Simulation summary

Within DFT (PBEsol), BaMnSb2 (space group I4/mmm) (-0.75% uniaxial strain along [110]) is found to have an average volume per atom of 28.6 Å3/atom. Experiment gives unstrained BaMnSb2 (I4/mmm) a volume of 31.22 Å³/atom (diffraction).
Ni5 Pd3 (space group Pm) was studied in SevenNet-0 (machine-learned potential), where its average volume per atom equals 12.8 Å3/atom.
Within r²SCAN+rVV10, orthorhombic ZnSb (space group Pbca) (ε_[100] = -2%, uniaxial) is found to have an average volume per atom of 23.8 Å3/atom. Measurements on unstrained ZnSb (Pbca) find a volume of 24.41 Å³/atom (diffraction).
Cu2 Ge1 O6 Sn1 (space group R3) was studied in DFT (PBE), where its average volume per atom equals 11.0 Å3/atom.